Simulation summary

Au6Cu3Ga2 (space group P-1)
functional: DFT-PBEsol
lowest optical phonon at the zone centre (negative if imaginary): 25.49 cm⁻¹

ordered LaRuSn0.5Si0.5 (space group P4mm)
functional: MACE-MPA-0 (machine-learned potential)
shear modulus (Hill average): 31.09 GPa
Young's modulus (Hill average): 79.29 GPa
elastic constant C11: 134.7 GPa
elastic constant C12: 61.96 GPa
elastic constant C13: 30.74 GPa
elastic constant C33: 64.04 GPa

Sc2CuGa2 (space group P4/mbm), (100) surface plane, slab thickness = 12.9 Å
functional: HSE12s
remark: doubtful: it includes the strain energy of another functional's geometry
surface energy: 1.63 J/m2

AgSn5 (space group Cmmm), (100) surface plane, slab thickness = 7.5 Å
functional: GAM
remark: doubtful: it includes the strain energy of another functional's geometry
surface energy: 0.47 J/m2

In3Se4 (space group R-3m)
functional: DFT (r2SCAN)
density of states within about 0.4 eV of the Fermi level: 0.170 states/eV per atom

ordered CoNiGe0.5Si1.5 (space group Fmm2)
functional: DFT-PBEsol
net moment: 0.08 μB/atom

YScPt2 (space group P2_1/m), Y-site Ta, sublattice concentration 1/8
functional: hybrid DFT (HSE06)
substitution energy: 1.71 eV

In5N2PAs2 (space group Imm2), neutral In vacancy (next to 2 As and 2 P), 30-atom cell
functional: DFT-PBEsol
density of states within about 0.4 eV of the Fermi level: 0.271 states/eV per atom

VRu2Zn (space group Fm-3m), neutral Ru monovacancy, 32-atom cell, μi = μi(pure element)
functional: hybrid DFT (HSE06)
remark: doubtful: it includes the strain energy of another functional's geometry
defect formation energy: 2.16 eV

B2 YbIn
functional: DFT-PBEsol
volume: 25.9 Å³/atom
measured: volume = 28.05 Å³/atom (diffraction)

CaNi4Ge6 (space group I-42m), (001) surface plane, slab thickness = 8.7 Å
functional: DFT (r2SCAN)
density of states within about 0.2 eV of the Fermi level: 0.410 states/eV per atom

Ni3Sn (space group Pmmn), (001) surface plane, slab thickness = 9.0 Å
functional: DFT (r2SCAN)
surface energy: 1.44 J/m2

CoCu3Sn6 (space group P2_1/c)
functional: r2SCAN+rVV10
remark: doubtful: it includes the strain energy of another functional's geometry
energy of formation: 0.10 eV/atom

ZrTaIr6 (space group P4/mmm)
functional: DFT (r2SCAN)
density of states within about 0.4 eV of the Fermi level: 0.508 states/eV per atom

ordered W0.25Mo0.75Se1.5Te0.5 (space group Pm), Te-site S (next to 2 Mo and 1 W), sublattice concentration 1/4
functional: r2SCAN+rVV10
lattice constant a: 5.776 Å
lattice constant b: 3.338 Å
lattice constant c: 13.41 Å
mean distance from the doped site to its 3 nearest neighbours: 2.407 Å
change in volume per atom: -2.083 %

SrAl2Te4 (space group P4/nbm)
functional: TASK
hole mass (harmonic mean over directions): 0.364 m_e